DFT results

tetragonal AgLi$_{2}$AsSe$_{4}$ (I$\bar{4}$, No. 82)
functional: r2SCAN
E$_{form}$: -0.59 eV per atom

tetragonal VZnMgO$_{4}$ (P4$_{1}$22, No. 91)
functional: r²SCAN+U
remark: the magnetic order is undecided
net magnetization: 0.00 Bohr magnetons per atom

tetragonal ZrCaAsN (P4/nmm, No. 129)
functional: r2SCAN
theoretical density: 4.31 g/cm3
energy above the lowest-energy combination of other phases: 33 meV per atom
crystal binding energy relative to isolated atoms: 5.43 eV per atom

Ag2SnTe2Se (Cm)
functional: HSE06
cell volume per atom: 31.9 A^3/atom

Tb₃AuO₆ (#2)
functional: r2SCAN
E$_{form}$: -3.01 eV per atom

cubic BeCl$_{2}$ (I$\bar{4}$3m, No. 217), gap: G0W0
functional: the Bethe-Salpeter equation (on r²SCAN's bands)
E$_{b}$^BSE (lowest singlet exciton): 1.671 eV
energy of the first bright exciton relative to the lowest singlet exciton: 346 meV
splitting between the lowest singlet and the first non-dark singlet: 62 meV
singlet–triplet energy gap ΔE$_{ST}$: 247.9 meV

monoclinic VCrMn$_{2}$Te$_{4}$ (C2/c, No. 15)
functional: r2SCAN
current spin polarization P (maximized over direction): 0.0 %
maximum altermagnetic spin splitting: 0.00 eV
average AM spin splitting: 0.000 eV
altermagnetic (AM) stabilisation energy ΔE = min(E$_{non}$-AM) − min(E$_{AM}$): -25.2 meV per magnetic atom

orthorhombic PdSrS$_{2}$ (Cmcm, No. 63)
functional: r²SCAN+rVV10
E$_{form}$: -1.38 eV per atom

MgFeCrO4 (Imma)
functional: r²SCAN+U
E$_{form}$: -2.35 eV per atom

layered VLiO$_{2}$ (R$\bar{3}$m, No. 166)
functional: r²SCANh
cell volume per atom: 8.8 A^3/atom

trigonal La$_{2}$SbI$_{2}$ (P$\bar{3}$m1, No. 164)
functional: r²SCAN+D4
E$_{form}$: -1.66 eV per atom

tetragonal AlBe$_{2}$Ti$_{2}$ (P4/mbm, No. 127)
functional: PBE
theoretical density: 3.56 g/cm3
energy above the lowest-energy combination of other phases: 9 meV per atom
crystal binding energy relative to isolated atoms: 4.56 eV per atom
DOS at the Fermi level: 0.40 per eV per atom

monoclinic Bi$_{2}$IBr (C2/m, No. 12)
functional: HSE06 with spin-orbit coupling
calculated VBM–CBM gap: 0.00 eV
experimental value: BiBr0.5I0.5 (alloy, C2/m): band gap 0.1 eV (77 K, laser ARPES on cleaved)

Mo3Ni3BP2 (P-62m)
functional: r2SCAN
net magnetization: 0.00 Bohr magnetons per atom

monoclinic PdRb$_{2}$S$_{6}$ (C2/m, No. 12)
functional: r²SCAN+rVV10
E$_{form}$: -0.64 eV per atom

Na₂CoGeO₄ (#7)
functional: r2SCAN
theoretical density: 3.78 g/cm3
energy above the lowest-energy combination of other phases: 20 meV per atom
crystal binding energy relative to isolated atoms: 4.51 eV per atom

Na₂CoO₃ (#70)
functional: r2SCAN
theoretical density: 4.29 g/cm3
energy above the lowest-energy combination of other phases: 14 meV per atom
crystal binding energy relative to isolated atoms: 4.02 eV per atom

triclinic CoCuNa$_{2}$F$_{6}$ (P$\bar{1}$, No. 2)
functional: r2SCAN
E$_{form}$: -2.43 eV per atom

Ca2Mg2TiSiO8 (Pmn21)
functional: r²SCANh
cell volume per atom: 12.6 A^3/atom

monoclinic H$_{3}$OAlF$_{4}$ (C2/m, No. 12)
functional: DD-r²SCANH
calculated VBM–CBM gap: 13.75 eV

orthorhombic FeYH$_{3}$ (Cmcm, No. 63)
functional: PBEsol
theoretical density: 5.49 g/cm3
DOS at the Fermi level: 0.22 per eV per atom

orthorhombic Sr$_{2}$BaF$_{6}$ (Immm, No. 71)
functional: PBE0
E$_{form}$: -4.08 eV per atom

monoclinic Al$_{3}$FeO$_{6}$ (Pm, No. 6)
functional: r2SCAN
cell volume per atom: 10.4 A^3/atom

orthorhombic CrLaOS$_{2}$ (Pnma, No. 62)
functional: PBE
net magnetization: 0.60 Bohr magnetons per atom

tetragonal Mn$_{2}$NaCsAs$_{2}$ (P4/nmm, No. 129)
functional: r²SCAN+rVV10
net magnetization: 0.00 Bohr magnetons per atom

monoclinic CrK$_{4}$P$_{2}$Br$_{2}$ (P2/m, No. 10)
functional: r²SCAN+rVV10
net magnetization: 0.00 Bohr magnetons per atom

BaTiWN4 (I-4)
functional: HSE06
E$_{form}$: -0.99 eV per atom

scheelite-type NH$_{4}$IO$_{4}$
functional: r²SCAN+D4
cell volume per atom: 11.1 A^3/atom

trigonal Ti$_{5}$Au$_{4}$N$_{4}$ (P$\bar{3}$m1, No. 164)
functional: r2SCAN
E$_{form}$: -1.28 eV per atom

cubic HgNiCs$_{2}$H$_{6}$ (Fm$\bar{3}$m, No. 225)
functional: r²SCAN+rVV10
theoretical density: 5.30 g/cm3
energy above the lowest-energy combination of other phases: 10 meV per atom
crystal binding energy relative to isolated atoms: 2.37 eV per atom

orthorhombic InBr (Cmcm, No. 63)
functional: r²SCAN+rVV10
cell volume per atom: 31.1 A^3/atom
experimental value: volume 32.67 Å³/atom (diffraction)

monoclinic BeLiBO$_{3}$ (Cc, No. 9)
functional: r2SCAN
theoretical density: 2.65 g/cm3
energy above the lowest-energy combination of other phases: 20 meV per atom
crystal binding energy relative to isolated atoms: 6.03 eV per atom